Formula  Space group  System  experimental value  Theory  Remark  Result
Bi$_2$InTi$_5$  C2/c  V$_{\mathrm{Bi}}^{0}$ defect, 32-atom supercell, elemental reference states  -  HSE06  doubtful: it includes the strain energy of another functional's geometry  defect formation energy 1.93 eV
lead sulfide  P6$_3$/mmc  -  PbS (Fm-3m): volume 25.98 Å³/atom (200 K, diffraction)  MACE-MPA-0 (machine-learned potential)  -  volume 27.6 Å³ per atom
Ta4IrCo  P4/mcc  (101) surface, 5.9 Å film  -  HSE06  -  density of states within about 0.2 eV of the Fermi level 0.726 states/eV per atom
Li$_2$Na$_2$P$_2$Sr  R-3m  -  -  rev-vdW-DF2  -  mean electron mass 0.39 electron masses
Cr3Si-type PtV$_3$  -  Ga$_{\mathrm{Pt}}$ defect, 1 out of 8  -  PET-OMat-S (machine-learned potential)  -  substitution energy 0.78 eV
TaAu5  Amm2  -  -  WC  -  density of states within about 0.4 eV of the Fermi level 0.505 states/eV per atom
potassium tetrafluoromanganate(III)  P2$_1$/c  (010) facet, film thickness 7.7 Å  -  HSE06  -  ionization potential 7.66 eV
Ge$_4$Ir$_2$Ni  C2/m  -  -  r²SCAN  -  volume 16.6 Å³ per atom